Calculated properties

A15 Ta₃Ge | GGA-PBEsol | D(E) averaged from about 0.4 eV below to about 0.4 eV above E_F: 0.957 states/eV per atom
Zr₃Ta₃AlIr intermetallic (R32), 2 + 2 superlattice | vdW-DF-cx | D(E) averaged from about 0.4 eV below to about 0.4 eV above E_F: 0.829 states/eV per atom
Zr₂Mn₂Co₂SnPb (P-4m2), 1 + 1 superlattice | PET-OMat-S (machine-learned potential) (remark: not the ground state) | enthalpy of formation: -0.1 eV per atom
InSnCu₂ intermetallic (P-6m2), 3 + 3 superlattice | GGA-PBEsol | enthalpy of formation: 0.0 eV per atom
AlB2-type zirconium diboride | r²SCAN | incompressibility: 243 GPa; vs lab value: bulk modulus = 240.1 GPa (single crystal, 300 K, rectangular parallelepiped resonance)
MgVIrZn intermetallic (F-43m) | LDA | enthalpy of formation: -0.2 eV per atom
TiCrMo2C2N2 (P3m1), 1 + 1 superlattice | PET-OMat-S (machine-learned potential) | G_H: 200.9 GPa | Young's modulus (Voigt–Reuss–Hill average): 498.0 GPa | highest Γ-point phonon frequency of the simulation cell: 732.8 cm⁻¹ | Hill-averaged Poisson ratio: 0.239 | longitudinal wave velocity of the polycrystalline aggregate: 8.915 km/s | polycrystalline shear wave velocity: 5.219 km/s
Ti₂Pt intermetallic (I4/mmm) | LAK | D(E) averaged from about 0.4 eV below to about 0.4 eV above E_F: 0.593 states/eV per atom
SrGeN (P4/nmm) | r²SCAN | atomic volume: 19 Å3/atom
cubic Laves phase HfCr₂ | r²SCAN | atomic volume: 15 Å3/atom
ordered Ta₀.₅Nb₀.₅B₂ (P6/mmm), 1 + 1 superlattice | PET-OMAD-S (machine-learned potential) | G_H: 185.8 GPa | Young's modulus (Voigt–Reuss–Hill average): 451.6 GPa | stiffness matrix element C11: 529.1 GPa | stiffness matrix element C12: 112.0 GPa | stiffness matrix element C13: 185.4 GPa | stiffness matrix element C33: 366.1 GPa
AgAuCu₄ intermetallic (C2/m), 2 + 2 superlattice | EAM (force field) | incompressibility: 115 GPa
LaSc₃As₂P₂ (Cmmm), 1 + 1 superlattice | GGA-PBEsol | enthalpy of formation: -1.4 eV per atom
Sc₂CoNiZn₂ intermetallic (Pmma), 2 + 2 superlattice | WC (remark: doubtful: it includes the strain energy of another functional's geometry) | enthalpy of formation: -0.4 eV per atom
ordered Pt₃Al₀.₅Ga₀.₅ (Fm-3m), 1 + 1 superlattice | GGA-PBEsol | D(E) averaged from about 0.4 eV below to about 0.4 eV above E_F: 0.576 states/eV per atom
strontium cadmium silicide (Sr₂CdSi) (Amm2) | r2SCAN-L | atomic volume: 32 Å3/atom
cubic Laves phase yttrium dialuminide | GGA-PBEsol | lattice constant a: 7.808 Å | theoretical density: 3.986 g/cm^3 | mean nearest-neighbour distance: 2.920 Å | mean Y–neighbor distance (16 nearest neighbors): 3.273 Å; vs lab value: a = 7.86 Å (MgCu2 type (C15)), density = 3.933 g/cm³ (X-ray density)
Sr₂MnZnO₂SeS (P3m1), 1 + 1 superlattice | HSE06 (remark: doubtful: the result may have an error that comes from the set-up or the analysis) | absorption edge at α = 10 μm⁻¹: 4.419 eV
Ti₂TaMoCu₂ intermetallic (P4mm), 1 + 1 superlattice | GGA-PBEsol | D(E) averaged from about 0.4 eV below to about 0.4 eV above E_F: 0.737 states/eV per atom
Sc3InSe6 (R3) | HSE06 | theoretical density: 4.882 g/cm^3 | mean nearest-neighbour distance: 2.681 Å | lattice constant a: 6.803 Å | c: 18.42 Å | mean Se–neighbor distance (4 nearest neighbors): 2.722 Å
Ta₂NiRh intermetallic (P2/m), 2 + 2 superlattice | MACE-MPA-0 (machine-learned potential) | atomic volume: 15 Å3/atom
HfAuIn (F-43m) | LDA | enthalpy of formation: -0.4 eV per atom
nickel platinum silicide (NiPtSi) (P4/nmm) | r²SCAN | D(E) averaged from about 0.4 eV below to about 0.4 eV above E_F: 0.157 states/eV per atom
YLu (P-3m1), 2 + 2 superlattice | r²SCAN | theoretical density: 7.000 g/cm^3 | mean nearest-neighbour distance: 3.439 Å | lattice constant a: 3.594 Å | c: 11.19 Å | mean Lu–neighbor distance (12 nearest neighbors): 3.517 Å | mean Y–neighbor distance (12 nearest neighbors): 3.561 Å